- CsSb2Se4 (space group P-1), (001) biaxial strain, ε = +1%: MACE-MPA-0+D3(BJ) (machine-learned potential) energy relative to the unstrained cell 0.610 meV/atom, mean in-plane stress, positive in tension 0.311 GPa
- Zr3Ge3N8 (space group C2), -0.5% biaxial strain in the (100) plane: GLLB-SC computed smallest direct gap 3.408 eV
- GaBN2 (space group P3m1): DFT-PBEsol bulk modulus 246 GPa
- SnO2 (space group P3221): DFT (LDA) volume 14.0 Å³ per atom [experiment: SnO2 (P42/mnm): volume 11.92 Å³/atom (diffraction)]
- NiPtCoFe (space group Pmmm): WC density of states within about 0.2 eV of the Fermi level 0.708 states/eV per atom, mean Fermi velocity 3.605 10⁵ m/s, spin polarisation near the Fermi level -39.97 %, largest spin moment on one atom 2.871 μB
- IrAg (space group P-6m2), on the lattice of CoAg: revPBE net magnetic moment 0.00 μB per atom
- α-mercuric iodide (space group P4_2/nmc), (001) biaxial strain, ε = -1.2%: PBEsol0 computed band gap 2.62 eV [experiment: unstrained HgI2 (tetragonal, P42/nmc): band gap 2.13 eV (300 K, direct)]
- Cu2Pt (space group C2/m): DFT-PBEsol formation energy -0.10 eV per atom
- In4TeS3, sheet, +2% biaxial strain in its plane: HSEsol computed band gap 2.39 eV
- cubic perovskite PbSnO3 (space group Pm-3m): rVV10 volume 14.1 Å³ per atom [experiment: PbSnO3 (Fd-3m): volume 15.39 Å³/atom (diffraction)]
- ScGaN2 (space group C2): DFT (LDA) (remark: doubtful: it includes the strain energy of another functional's geometry) formation energy -1.52 eV per atom
- SnGe (space group Pm): rSCAN density of states within about 0.4 eV of the Fermi level 0.056 states/eV per atom
- Y3GaN4 (space group P-43m): PET-OMAD-S (machine-learned potential) volume 16.1 Å³ per atom
- Sc2InBN4 (space group Cm): RPBE computed smallest direct gap 1.072 eV
- Sn2HfO6 (space group P-3m1): DFT-PBEsol volume 10.9 Å³ per atom
- La2TiFeO6 (space group P4/mmm): DFT-PBEsol (remark: doubtful) largest spin moment on one atom 1.659 μB
- tetragonal perovskite lead titanate: DFT-PBE lattice constant a 3.842 Å, lattice constant c 4.761 Å, density 7.162 g/cm³, mean distance to the nearest neighbour 1.993 Å, shortest distance from Pb to another atom 2.488 Å [experiment: a = 3.9, c = 4.14 Å (tetragonal perovskite (E2_1)), density 8.014 g/cm³ (perovskite, from unit-cell volume)]
- Sn4GeSi7 (space group Cm), +1% uniaxial strain along [010]: DFT-r2SCAN volume 25.0 Å³ per atom
- AlGa3N3Sb (space group Pmm2): DFT-PBEsol density of states within about 0.2 eV of the Fermi level 0.210 states/eV per atom
- thorium diantimonide (space group P4/nmm), (110) biaxial strain, ε = +1.5%: DFT (LDA) computed band gap 0.00 eV
- ScAlO3 (space group Pm-3m): DFT-HSE06 computed band gap 2.87 eV
- W2VKO9 (space group Cmmm): DFT-r2SCAN net magnetic moment 0.00 μB per atom
- ZnIn2Se4 (space group Fd-3m): DFT-PBEsol energy relative to the Aem2 structure 25.6 meV/atom
- YSc2In2N5 (space group R-3m): DFT-PBE mean electron effective mass 0.59 electron masses